Calculated properties

IrZn2Ge(0001) [P63/mmc, #194], 12.3 Å thick film | r2SCAN | mean distance to the nearest neighbour 2.502 Å | distance between the film's outermost nuclei 10.59 Å | shortest distance between two atoms 2.399 Å
Hf2Nb3C2N3(100) [C2/m, #12], 9.2 Å thick film | MVS | density of states within about 0.2 eV of the Fermi level 0.478 states/eV per atom
ordered Mg0.25Cd0.75Te [P-43m, #215], S_Te defect, substitution level 1/16 | BLYP | calculated widest gap near the Fermi level 1.014 eV | calculated gap between filled and empty levels 1.014 eV
BaZnIn6 [P4/mmm], neutral In vacancy (next to 3 In and 2 Zn), 32-atom cell, from the pure elements | AM05 (remark: doubtful: it includes the strain energy of another functional's geometry) | formation energy 0.69 eV
Ta3V5Mo4Os4 [P-43m, #215] | r2SCAN | formation energy -0.36 eV per atom
Cs2SeS2 [Cmc21, #36] | PBE0 | calculated widest gap near the Fermi level 2.912 eV | calculated gap between filled and empty levels 2.912 eV
cubic BaSnO3 [Pm-3m] | HSE06 | calculated widest gap near the Fermi level 2.510 eV | calculated gap between filled and empty levels 2.510 eV [measured: band gap = 2.99 eV (cubic perovskite, single crystal, 300 K, optical absorption)]
Sr3Cu2Zn2As4 [P-3m1, #164], Hg_Cu defect, substitution level 1/6 | r2SCAN | density of states within about 0.4 eV of the Fermi level 0.147 states/eV per atom
Fr2NaAsBr6(110) [Fm-3m, #225], 11.7 Å thick film | GAM | ionization potential 5.89 eV
Zr4Ru [I4/m] | optB88-vdW (remark: doubtful: it includes the strain energy of another functional's geometry) | formation energy -0.29 eV per atom
MnIn2HfO6 [R3], neutral Hf-on-Mn antisite, 40-atom cell | r2SCAN | mean outward shift of the defect site's first shell of neighbours -0.134 Å | largest shift of a host atom 0.815 Å
ScHfZr2 [Pnma], (001) surface, 12.8 Å film | PBEsol | surface energy 1.93 J/m²
Zr2Ti2CrN5 [R3m, #160], neutral Ti_Zr defect (site 2 of 2), 40-atom cell, μi = μi(pure element) | SevenNet-l3i5 (machine-learned potential) | formation energy -0.37 eV
Au6Cu3Ga2 [P-1] | PBEsol | formation energy -0.10 eV per atom
In2Al2PSb3 [Pm, #6], neutral V_In defect (next to 1 P and 3 Sb), 32-atom cell, μi = μi(pure element) | LDA (remark: doubtful: it includes the strain energy of another functional's geometry) | formation energy 1.86 eV
Hf4ZrSTe9 [Cm, #8], atomically thin sheet, 1 ML | rVV10 | work function 4.92 eV
ordered Hf0.5Zr0.5Ge [R-3m, #166] | vdW-DF3-opt1 | density of states within about 0.4 eV of the Fermi level 0.271 states/eV per atom
Hf3RhCo2Al3(10-10) [P-62m, #189], 11.9 Å thick film | HSE12s | work function 4.02 eV
Sc5Pd4Al(110) [P4/mmm, #123], 9.3 Å thick film | r²SCAN+SOC | density of states within about 0.2 eV of the Fermi level 0.581 states/eV per atom
Y2Sn3Sb [I41/amd], neutral Sn vacancy (12-fold site), 24-atom cell | r2SCAN | density of states within about 0.4 eV of the Fermi level 0.462 states/eV per atom
Cd3SnS2TeSe [Pmm2, #25] | r2SCAN | lattice constant a 4.071 Å | lattice constant b 5.762 Å | lattice constant c 8.139 Å | density 6.320 g/cm³ | mean distance to the nearest neighbour 2.811 Å | mean distance from Se to its 6 nearest neighbours 2.922 Å
La3Y2ScO6 [C2/m, #12] | MACE-MPA-0 (machine-learned potential) | shear modulus (Hill average) 42.98 GPa | Young's modulus (Hill average) 112.3 GPa | highest zone-centre vibration of the computed cell 554.2 cm⁻¹ | energy of mixing from LaYO2 and LaScO2 in the R-3m structure 14.54 meV/atom | Poisson's ratio (Hill average) 0.307 | longitudinal speed of sound in a polycrystal 5.612 km/s
MgVRu2(110) [P4/mmm, #123], 8.4 Å thick film | optB88-vdW | density of states within about 0.2 eV of the Fermi level 0.860 states/eV per atom
Nb2RuIr3 [P2/m] | HSE06 | calculated band gap 0.00 eV